Calculated properties

## TiCsBr3 [P63/mmc, No. 194]
GGA-PBEsol results
volume: 30 Å³/atom
measured: volume 32.27 Å³/atom (diffraction)

## GeSc2Se2Te2 [R-3m, No. 166]
WC results
remark: doubtful: it includes the strain energy of another functional's geometry
formation energy: -0.5 eV/atom

## In2Sc2YN5 [R-3m, No. 166]
GGA-PBE results
lattice constant a: 3.331 Å
lattice constant c: 39.83 Å
density: 6.228 g/cm³
mean distance to the nearest neighbour: 2.324 Å

## L12 Ag3Mg, (001) in-plane biaxial strain of +0.5%
GGA-PBEsol results
volume: 17 Å³/atom
measured: unstrained Ag3Mg (Pm-3m): volume 17.34 Å³/atom (diffraction)

## Na2LiSbI6 [P4/m, No. 83]
MS2 results
remark: doubtful: it includes the strain energy of another functional's geometry
formation energy: -0.9 eV/atom

## Ca3PF3 [Pm-3m, No. 221]
GGA-PBE results
density: 2.320 g/cm³
mean distance to the nearest neighbour: 2.651 Å
lattice constant a: 5.302 Å
mean distance from the F site to its 4 nearest neighbours: 2.651 Å

## rutile germanium oxide [P42/mnm, No. 136], uniaxial strain ∥ [100]: +0.8%
GGA-PBE results
remark: without LO-TO splitting
highest zone-center phonon frequency: 782 cm-1
measured: unstrained GeO2 (rutile-type, P42/mnm): highest zone-centre phonon 873 cm⁻¹ (300 K, micro-Raman spectroscopy)

## PbHf [Pm-3m, No. 221]
GGA-PBEsol results
volume: 23 Å³/atom